## Hf4TaSb4 (I4/m, No. 87)
DFT (PBEsol) results
volume: 23.2 Å³/atom

## A15 Ta3Au (Pm-3n, No. 223), Ta-site Nb (NbTa), on 1 of 24 sublattice sites
DFT (PBEsol) results
substitution energy: -0.10 eV

## Mg4CuGa (C2/c, No. 15), neutral antisite Ga on the Mg sublattice (GaMg) (12-fold site), supercell of 24 atoms
r2SCAN+SOC results
density of states within about 0.4 eV of the Fermi level: 0.338 states/eV per atom

## LiNi2IO6 (R3, No. 146), neutral antisite I on the Li sublattice (ILi), supercell of 40 atoms
LDA+U results
remark: doubtful
net spin moment of the cell: 2 μB

## ordered Ba0.5Sr0.5Se0.75Te0.25 (Pmmm, No. 47)
v2-sregTM results
remark: doubtful
electron effective mass: 0.40 m_e

## In6PAs4Sb (P3m1, No. 156), neutral In monovacancy (VIn) (site 2 of 6), supercell of 36 atoms
GAM results
remark: doubtful: the moment doesn't fit the electron count, so bands are partly filled on this k-mesh
calculated gap between filled and empty levels: 0.000 eV

## CaRuPd2Ga4 (R-3m, No. 166), neutral Ca monovacancy (VCa), 32 atoms per supercell, pure elements as reference
DFT (LDA) results
remark: doubtful: it includes the strain energy of another functional's geometry
formation energy: 3.34 eV

## AgCu9 (Pmmm), (110) surface, 8.3 Å film
DFT (r2SCAN) results
work function: 4.72 eV

## cinnabar (HgS)
DFT (LDA) results
calculated widest gap near the Fermi level: 1.349 eV
calculated gap between filled and empty levels: 1.349 eV
experimental value: band gap 2.0 eV (hexagonal, 300 K)

## ordered AuIn0.5Al1.5 (P-4m2, No. 115), neutral interstitial Au (Au_i), 24 atoms per supercell, pure elements as reference
vdW-DF-cx results
remark: doubtful: it includes the strain energy of another functional's geometry
formation energy: 0.70 eV

## ordered Sn0.6Ge0.1Si0.3 (R3m, No. 160)
DFT (r2SCAN) results
lattice constant a: 4.340 Å
lattice constant c: 53.56 Å

## FeRh2S4 (I41/amd, No. 141), neutral interstitial C (C_i), supercell of 28 atoms
mBEEF results
density of states within about 0.4 eV of the Fermi level: 0.552 states/eV per atom

## HfTaNb (P4/nmm, No. 129)
DFT (r2SCAN) results
density of states within about 0.4 eV of the Fermi level: 1.370 states/eV per atom

## Mo2Rh3Co3 (P-6m2, No. 187)
DFT (r2SCAN) results
lattice constant a: 5.316 Å
lattice constant c: 4.246 Å

## CaCu4P2 (P42/mnm, No. 136), (001) facet, t_film = 5.6 Å
PET-OMAD-S (machine-learned potential) results
surface energy: 1.24 J/m2

## Sc2FeSi2 (C2/m), (010) surface, 3.9 Å film
HISS results
density of states within about 0.2 eV of the Fermi level: 0.515 states/eV per atom

## MoIrRh3Ni3 (P-4m2, No. 115)
PBEsol+DMFT results
largest lasting moment of a d shell in the paramagnet: 0.198 μB
largest instantaneous moment of a d shell: 1.795 μB
mass enhancement of the quasiparticles: 1.336

## In4SbSe3 (I4/mmm, No. 139), (100) facet, t_film = 14.7 Å
DFT (PBEsol) results
density of states within about 0.2 eV of the Fermi level: 0.364 states/eV per atom

## BaCaZn (P4/nmm, No. 129), (100) facet, t_film = 9.6 Å
DFT (LDA) results
remark: doubtful: it includes the strain energy of another functional's geometry
surface energy: 0.90 J/m2

## Mo3Al8 (C2/m, No. 12), Mo-site Au (AuMo) (11-fold site), 11.1% Au doping
DFT (PBEsol) results
density of states within about 0.4 eV of the Fermi level: 0.299 states/eV per atom

## Rb2ZnGe (Cmcm, No. 63), neutral antisite Zn on the Ge sublattice (ZnGe), 32 atoms per supercell, pure elements as reference
DFT (PBEsol) results
remark: doubtful
formation energy: 1.58 eV

## RbBiF6 (R-3, No. 148)
DFT (PBEsol) results
volume: 17.5 Å³/atom
experimental value: volume 16.93 Å³/atom (diffraction)

## Sc3Cu3SiGe2 (P-62m, No. 189), (10-10) facet, t_film = 22.2 Å
DFT (r2SCAN) results
work function: 3.14 eV

## DyPdBi (F-43m, No. 216), Pd-site Cu (CuPd), on 1 of 8 sublattice sites
DFT (PBEsol) results
spin polarisation near the Fermi level: -90.74 %